TiO2 (space group P6222, no. 180), at p = 6 GPa by rigid-ion Morse (force field) => atomic volume 18.1 Å³/atom; vs measured: TiO2 (P42/mnm) at ambient pressure: volume 10.41 Å³/atom (diffraction)
ordered Mg0.5Zn0.5O (space group P3m1, no. 156), (0001) biaxial strain, ε = +1.5% by vdW-DF-C09 => atomic volume 12.0 Å³/atom
Si2CGe (space group Pm, no. 6) by PBEsol => atomic volume 15.3 Å³/atom
Co3Bi2S2 (space group C2/m, no. 12) by WC => atomic volume 17.5 Å³/atom
ZnSiO3 (space group C2/m, no. 12), uniaxial strain ε = -1.5% along [010] by PW91 => atomic volume 9.7 Å³/atom; vs measured: unstrained ZnSiO3 (C2/c): volume 11.05 Å³/atom (diffraction)
Ru4IrCu3Al6 (space group Amm2, no. 38) by r²SCAN => atomic volume 13.1 Å³/atom
CuInO3 (space group R3m, no. 160) by CHGNet 0.3.0 (machine-learned potential) => atomic volume 11.7 Å³/atom
ScGaP2O8 (space group P-4, no. 81), (001) biaxial strain, ε = -1% by PET-OMAD-S (machine-learned potential) => atomic volume 17.0 Å³/atom
B2 CoGa (space group Pm-3m) by PBE => atomic volume 12.0 Å³/atom; vs measured: volume 11.92 Å³/atom (diffraction)
ordered In0.5Al0.5N (space group R3m, no. 160) by PBE => atomic volume 13.3 Å³/atom
HfPtS4 (space group P2/m, no. 10) by PET-OMat-S+D3(BJ) (machine-learned potential) => atomic volume 19.9 Å³/atom
AuSbS2 (space group P4mm, no. 99) by PBE+D3(BJ) => atomic volume 21.5 Å³/atom
VW3 (space group Cmmm, no. 65), (010) biaxial strain, ε = +2.4% by optB88-vdW => atomic volume 15.9 Å³/atom
HCoS2 (space group Cmcm) by PET-OMat-S (machine-learned potential) => atomic volume 14.0 Å³/atom
Ga2S3 (space group R-3c), +1.2% biaxial strain in the (0001) plane by CHGNet 0.3.0 (machine-learned potential) => atomic volume 19.6 Å³/atom; vs measured: unstrained Ga2S3 (Cc): volume 21.34 Å³/atom (294 K, diffraction)
TiPt3Si3Ge (space group Pm), +1% uniaxial strain along [010] by PBE => atomic volume 16.0 Å³/atom
BaPbZr2O6 (space group P4/mmm, no. 123) by PBE => atomic volume 14.9 Å³/atom
HfSO5 (space group Pnma, no. 62) by SevenNet-0 (machine-learned potential) => atomic volume 16.0 Å³/atom
SrZn2Ge2 (space group I4/mmm, no. 139), at p = 1 GPa by PBE => atomic volume 20.6 Å³/atom
MnGeO3 (space group R3c, no. 161), at p = 7.5 GPa by PET-OMat-S (machine-learned potential) (remark: not the ground state) => atomic volume 10.0 Å³/atom; vs measured: MnGeO3 (Pbca) at ambient pressure: volume 12.20 Å³/atom (diffraction)
tetragonal PbO by PBE+D3(BJ) => atomic volume 20.3 Å³/atom; vs measured: volume 19.68 Å³/atom (77 K, diffraction)
CsCaVF6 (space group Imma, no. 74) by PBE+U => atomic volume 18.9 Å³/atom
ordered Sc0.75In0.25N (space group C2/m, no. 12), (001) biaxial strain, ε = -1% by PET-OMAD-S+D3(BJ) (machine-learned potential) => atomic volume 11.1 Å³/atom
TiSiO4 (space group Cmmm), -1.6% biaxial strain in the (010) plane by PBE => atomic volume 9.1 Å³/atom
B2AlN3 (space group P3m1, no. 156) by LDA => atomic volume 7.2 Å³/atom
ordered Mg0.625Zn0.375S (space group R3m, no. 160) by PBE => atomic volume 17.6 Å³/atom
cubic BaTiO3 (space group Pm-3m, no. 221), uniaxial strain ε = +0.5% along [110] by PBEsol => atomic volume 12.7 Å³/atom; vs measured: unstrained BaTiO3 (Pm-3m): volume 12.86 Å³/atom (diffraction)
BaSnS2 (space group P21/c), +3% biaxial strain in the (010) plane by PET-OMat-S (machine-learned potential) => atomic volume 32.3 Å³/atom; vs measured: unstrained BaSnS2 (P21/c): volume 28.57 Å³/atom (diffraction)
NbMoN2 (space group P-3m1, no. 164) by PBEsol => atomic volume 10.2 Å³/atom
NiZn (space group R-3m, no. 166) by vdW-DF-cx => atomic volume 11.8 Å³/atom; vs measured: NiZn (Pm-3m): volume 12.30 Å³/atom (diffraction)
α-LiFeO2-type LiInO2, (001) biaxial strain, ε = -1.2% by PBEsol => atomic volume 10.9 Å³/atom
Sn4Ge9Si3 (space group P3m1) by PET-OMAD-S (machine-learned potential) => atomic volume 25.0 Å³/atom